formula	symmetry	case	theory	remark	mean atomic volume [A^3/atom]	observed
CrPt$_4$	I4/m	-	HSE06	not the ground state	15.2	-
LaTiNiAs$_2$	I-4m2	-	r²SCAN	-	19.5	-
K3RbF4	Cmmm	-	GGA-PBEsol	-	19.5	-
Ta$_2$NbSiC$_4$	P3m1	-	HSE06	-	13.1	-
ordered CoPt$_4$Zn$_{0.5}$Cd$_{0.5}$	I4/mmm	pressurized to 5 GPa	MACE-MPA-0 (machine-learned potential)	-	14.7	-
MgBi$_2$HfO$_6$	R3	-	r2SCAN+D3(BJ)-ATM	-	13.4	-
cooperite (platinum monosulfide)	-	-	GGA-PBEsol	-	18.3	volume = 18.36 Å³/atom (diffraction)
dipotassium pentafluoroaluminate (K$_2$AlF$_5$)	P4/mmm	-	SG4	-	16.5	volume = 16.45 Å³/atom (diffraction)
Nb$_3$Se	Pm-3n	-	PET-OMat-S (machine-learned potential)	-	17.5	-
CsNbI$_6$	R-3m	-	r²SCAN	-	50.1	-
LaScNi$_2$Sn$_2$	P-3m1	pressurized to 3 GPa	HSE06	-	20.2	-
ScTiPtGa	P4mm	-	OFR2	-	16.4	-
ordered GaAs$_{0.8}$Sb$_{0.2}$	R3m	pressurized to 3 GPa	PET-OMAD-S (machine-learned potential)	-	22.8	-
Ba$_3$MgO	Pm-3m	under biaxial strain of -2% in the (001) plane	HSE06	-	35.1	-
rock-salt zirconium monocarbide	Fm-3m	uniaxial [111] strain of -2%	CHGNet 0.3.0 (machine-learned potential)	-	13.1	unstrained ZrC (Fm-3m): volume = 12.98 Å³/atom (298 K, diffraction)
AuNO$_2$F$_6$	P2/m	pressurized to 0.5 GPa	r2SCAN+D3(BJ)	-	12.6	-